Calculated properties

At the r2SCAN level, the Vac_{O}⁰ defect (site 3 of 3) in BaCuK₂N₆O₁₂ in Fmmm (44-atom cell, from the pure elements) shows a defect formation energy of 2.01 eV.

At the HSE06 level, the (110) surface of rock-salt ScSe in Fm-3m (15.3 Å film) (remark: doubtful: it includes the strain energy of another functional's geometry) shows a specific surface energy of 0.81 J/m2.

According to r2SCAN, the Br_{O} defect (site 3 of 4) in LaBCO (Ba₂LaCu₃O₇) in P4mm (1 in 28) has a mean density of states in a window of roughly ±0.4 eV centred on EF of 0.341 states/eV per atom.

According to r2SCAN, a (11-20) slab of Al₂As₄BIn in R3m (7.9 Å film) has an average nearest-neighbor distance of 2.311 Å, a z_max − z_min of the slab's atomic positions of 6.904 Å and a shortest nearest-neighbor distance of 2.034 Å.

According to rev-vdW-DF2, a sheet of Ge2O3 in R-3 (1 layer) has a cleavage energy Ecl of 0.20 J/m2.

At the EAM (force field) level, Pt4PdCu4 in I4/mmm (remark: without LO-TO splitting) shows a highest phonon wavenumber at q = 0 (without LO–TO splitting) of 231 1/cm.

At the r2SCAN+rVV10 level, a (0001) slab of Rh₃V in P6₃/mmc (6.4 Å film) shows a WF of 5.11 eV.

According to MACE-MPA-0 (machine-learned potential), Al6PAs2Sb3 in Cm has a cell volume per atom of 25.7 Å³ per atom.

At the r2SCAN level, a (001) slab of AgAl₆ in I4/mmm (13.7 Å film) shows an average nearest-neighbor distance of 2.854 Å, a z_max − z_min of the slab's atomic positions of 12.18 Å and a shortest nearest-neighbor distance of 2.846 Å.

According to r2SCAN, a (10-11) slab of Fe₂Ir₃ in R-3m (9.2 Å film) has a magnetic moment per atom of 1.43 μB per atom.

At the PBEsol level, the (100) surface of Pt4Si in P4/nmm (7.9 Å film) (remark: doubtful) shows a mean density of states in a window of roughly ±0.2 eV centred on EF of 0.751 states/eV per atom.

At the PBEsol level, the Vac_{C}⁰ defect (3-fold site) in lead(II) squarate (PbC₄O₄) in I4₁/amd (36-atom cell) shows a cell spin magnetic moment of 2 μ_B and a largest on-site spin moment of 0.599 μ_B.

At the r2SCAN level, barium metatantalate (BaTa₂O₆) in P-31m shows a cell volume per atom of 15.7 Å³ per atom.

At the r2SCAN+SOC level, a (110) slab of AuRu₄Sc₅ in P4/mmm (9.1 Å film) shows a WF of 4.03 eV.

Experiment gives Ga2Se2Te (I41md) a = 7.261, c = 10.72 Å (diffraction). At the HSE06 level, Ga2Se2Te in I41md shows a length of lattice vector a of 7.349 Å and a c of 10.88 Å.

According to MACE-MPA-0 (machine-learned potential), Ga₂Ni₄Sr in I4/mcm has a formation energy from the elements of -0.34 eV per atom.

At the r2SCAN level, Bi₄O₄Se₃ in Amm2 shows a length of lattice vector a of 8.380 Å, a cell parameter along the b axis of 3.925 Å and a c of 13.27 Å.

According to BEEF-vdW, a (001) slab of Ga₂SrZn in Cmcm (10.1 Å film) has a calculated bandgap of 0.00 eV.

According to PBEsol+DMFT, MnNi₂Zn in I4/mmm has a largest screened d-shell local moment in the paramagnetic phase of 3.345 μ_B and a largest instantaneous d-shell moment m_inst of 3.522 μ_B.

According to PBEsol, a (010) slab of Ga₃Ge₂PtSc₂Y in Amm2 (11.9 Å film) has a WF of 3.56 eV.

At the HSEsol level, a (110) slab of hafnium monosulfide (HfS) in I4₁md (11.9 Å film) shows a calculated bandgap of 0.22 eV.

At the r2SCAN level, AuAsO4 in I-4 shows an average electron effective mass of 2.10 m0.

At the HSE06 level, a (001) slab of HfN₅Ti₂V₂ in I4/mmm (10.6 Å film) (remark: doubtful: it includes the strain energy of another functional's geometry) shows a specific surface energy of 1.17 J/m2.

According to r2SCAN+D3(BJ), ordered Zr₀.₅Ti₀.₅I₂ in Cm has a length of lattice vector a of 15.03 Å, a cell parameter along the b axis of 3.744 Å, a c of 6.761 Å, a mass per unit volume of 5.758 g/cm3, an average nearest-neighbor distance of 2.856 Å and a cell angle beta (conventional cell) of 101.4 deg.